## CrB-type VB (space group Cmcm), -0.75% uniaxial strain along [100]
r²SCAN results
longest center-to-vertex distance in the B coordination polyhedron: 1.790 angstrom
strain averaged over the two transverse directions: 0.145 %

## Mg6Ba2Si2Ge (space group #46)
GGA-PBEsol results
density of states N(E) averaged over approximately E_F ± 0.4 eV: 0.401 states/eV per atom
energy relative to the Amm2 ordering: 0.030 meV/atom

## CoNa5SeO2 (space group #123)
MACE-MPA-0 (machine-learned potential) results
bulk modulus: 34 GPa

## MgFeIrSn (space group F-43m)
optB86b-vdW+SOC results
net magnetic moment μ: 0.1 μ_B/atom

## InAlGa4N6 (space group #146), under biaxial strain of +2% in the (11-20) plane
GGA-PBEsol results
E(ε) − E(0): 9.975 meV/atom
mean biaxial stress (tension positive): 6.753 GPa

## Pd5Fe (space group #123)
GGA-PBEsol results
net magnetic moment μ: 0.7 μ_B/atom

## pyrite PtN2
GGA-PBEsol results
volume per atom: 9 Å³ per atom

## GaAgZr (space group #189)
WC results
remark: doubtful: it includes the strain energy of another functional's geometry
formation enthalpy: -0.3 eV atom⁻¹

## YPt2Ni (space group P4/mmm)
GGA-PBEsol results
bulk modulus: 177 GPa

## In3Pu (space group #123)
DFT-LDA results
remark: not the ground state; doubtful: it includes the strain energy of another functional's geometry
formation enthalpy: -0.3 eV atom⁻¹

## InCdSbS (space group #160)
BEEF-vdW results
formation enthalpy: -0.3 eV atom⁻¹

## Ca5Au4Mg (space group P4/mmm)
SevenNet-0 (machine-learned potential) results
C44: 17.66 GPa
Voigt-Reuss-Hill Poisson ratio ν_VRH: 0.333
polycrystalline P-wave velocity: 3.006 km/s
transverse acoustic velocity v_T in polycrystalline form: 1.504 km/s
Debye temperature from elastic constants: 170.2 K

## In4Te2SeS (space group #160), under biaxial strain of +0.75% in the (0001) plane
r2SCAN+D3(BJ) results
volume per atom: 32 Å³ per atom

## CaYCo (space group Cmcm), spins alternating (001) planes
r²SCAN results
crystal density: 3.730 g/cm3
nearest-neighbor distance averaged over all atoms: 2.910 angstrom

## LiRu2Mn (space group #225)
GGA-PBEsol results
remark: not the ground state
net magnetic moment μ: 0.1 μ_B/atom

## PbTaNbV2O11 (space group R3m), -1% biaxial strain in the (0001) plane
GGA-PBEsol results
remark: doubtful
harmonic mean of the directional hole effective masses: 1.976 m0

## VCu8 (space group I4/mmm), +4.5% uniaxial strain along [001]
PBEsol+DMFT results
remark: not the ground state
maximum long-time d-shell magnetic moment in the paramagnetic phase: 2.676 μB
largest equal-time local magnetic moment of any d shell: 3.047 μB

## N (space group #2), -1.5% [010] uniaxial strain
HSE06+D3(BJ) results
theoretical minimum direct band gap: 9.223 eV
harmonic mean of the directional hole effective masses: 4.881 m0
measured: N2 (Pa-3): optical gap = 8.5 eV (film, 6 K, VUV absorption)

## La2Ni2O5 (space group Pbam)
MACE-MPA-0 (machine-learned potential) results
remark: without LO-TO splitting
highest-frequency Γ mode without LO–TO splitting: 498 1/cm

## CuUP2 (space group #129)
HSE results
net magnetic moment μ: 0.5 μ_B/atom
measured: CuUP2 (I4/mmm): net moment = 0.245 μB/atom (by magnetic measurements, on a single crystal)

## Ta3B4 (space group Immm), +1.5% shear strain between [100] and [001]
r²SCAN results
nearest-neighbor distance averaged over all atoms: 2.060 angstrom
minimum first-shell distance around B: 1.800 angstrom
longest center-to-vertex distance in the B coordination polyhedron: 1.859 angstrom

## PdSrH6 (space group #166)
WC results
volume per atom: 10 Å³ per atom

## CoCu2Ba2O2Se2 (space group #139)
MS1 results
density of states N(E) averaged over approximately E_F ± 0.2 eV: 0.302 states/eV per atom
spin polarization around the Fermi energy: -62.15 %
largest single-site spin moment (m_max): 2.166 μB

## AlTi4N4 (space group #87)
GGA-PBEsol results
density of states N(E) averaged over approximately E_F ± 0.2 eV: 0.425 states/eV per atom
Voigt–Reuss–Hill shear modulus: 136.1 GPa
Hill Young's modulus E_H: 342.4 GPa
C11: 383.0 GPa
C12: 180.8 GPa
C13: 115.8 GPa